Computed values

compound	space group	system	functional	remark	calculated band gap [eV]	experiment
PtTiSi2	Pmn21	-	LDA (VWN)	-	0.00	-
O4SiSn	Cmmm, orthorhombic	biaxial ε∥ = +1%, (001) plane	HSE06@PBE	-	3.87	-
Ga5AlP4As2	Cm	-1.5% biaxial strain in the (100) plane	r²SCAN	-	1.60	-
matlockite (ClFPb)	P4/nmm, tetragonal	1 GPa	HSE06@PBE	-	4.45	ClFPb (P4/nmm) at ambient pressure: band gap 5.2 eV (single crystal, reflection spectroscopy)
Cd2SSe	P4/mmm, tetragonal	-	PBEsol0	-	0.00	-
Cd2MgO4Zn	Amm2, orthorhombic	biaxial ε∥ = -1.2%, (001) plane	GGA-PBE	-	0.43	-
Ge2Sc2Se5	P-3m1, trigonal	-	LDA	-	0.67	-
Mg4S2SeTe	P2/m, monoclinic	-	LAK	-	1.38	-
C2K2Pd	P-3m1, trigonal	biaxial ε∥ = -2.25%, (10-10) plane	GW (G0W0@PBE)	-	1.79	C2K2Pd (P-3m1): optical gap 2.55 eV (at the absorption edge's inflection point, at an unstated temperature, by diffuse reflectance, on a powder)
1T-hafnium diselenide	P-3m1, trigonal	biaxial ε∥ = +1.6%, (0001) plane	B3PW91	-	1.48	unstrained HfSe2 (P-3m1): band gap 1.13 eV
bismuth selenobromide	Pnma, orthorhombic	-	GW (G0W0@PBE)	doubtful: the step to a band edge, which was taken from another method's bands, may not hold here	2.11	optical gap 1.5 eV (light polarised E parallel to c)
GeO2	C2221	-	PBE0@PBE	-	6.19	GeO2 (rutile, P42/mnm): band gap 4.68 eV (10 K, optical absorption)
S3SeV2	-	two-dimensional structure, cell parameters taken from Sn2S3Se	GGA-PBE	-	0.00	-
GaIn3P2Sb2	Cmm2, orthorhombic	3 GPa	r²SCAN	-	0.29	-
N2NbZr	P4/mmm, tetragonal	biaxial ε∥ = -3.6%, (110) plane	r²SCAN	-	0.00	-
BrClLi6O2	P4/mmm, tetragonal	biaxial ε∥ = +2%, (001) plane	HSE06@PBE	-	6.09	-
KLaO6Zr2	Amm2, orthorhombic	-	rVV10+U	-	3.17	-
Pt2Se6Ta	P-3m1, trigonal	-	LDA	-	0.00	-
beta-molybdenum disilicide	-	-	BLYP	doubtful: the gap is so narrow that the bands may be crossed or inverted	0.10	-
TiNbSi2	Cmmm	+2.4% biaxial strain in the (001) plane, other dimensions held	LAK	-	0.00	-
AlAsBSb	R3m, rhombohedral	biaxial ε∥ = -0.75%, (0001) plane	r²SCAN	-	0.00	-
Ga2TeSe	-	sheet, +1% uniaxial strain in its plane, at right angles to a shortest lattice vector	GGA-PBEsol	-	1.21	-
rock salt zinc oxide	-	biaxial ε∥ = +1.5%, (001) plane	GLLB-SC	-	1.82	unstrained ZnO (phase not stated): band gap 3.37 eV (intrinsic ZnO)
SeTeW	P-6m2, hexagonal	-	rVV10	-	0.73	-
PdPt3Sn4Ti4	P-43m, cubic	cell parameters taken from Ti4PdPt3Ge4	PBE0	-	1.96	-
InSbSeTe2	-	two-dimensional structure, cell parameters taken from BiSbSeTe2	HSEsol	-	1.06	-
In4GaAlP6	Cm	+2.25% shear strain between [001] and [010]	HSE06@PBE	-	1.74	-
S3SeSn2	P3m1, trigonal	biaxial ε∥ = -3.6%, (0001) plane	r²SCAN+D3(BJ)	-	0.69	-
Cl2KRb	P4/mmm, tetragonal	-	PBE0	-	6.85	-
CdOSSr	R3m, rhombohedral	4 GPa	GLLB-SC	-	2.93	-
HfO6Pb2Sn	Pmm2, orthorhombic	-	HSE06@PBE	-	3.94	-
SmO	Fm-3m	at 12 GPa	GGA-PBEsol	-	0.00	-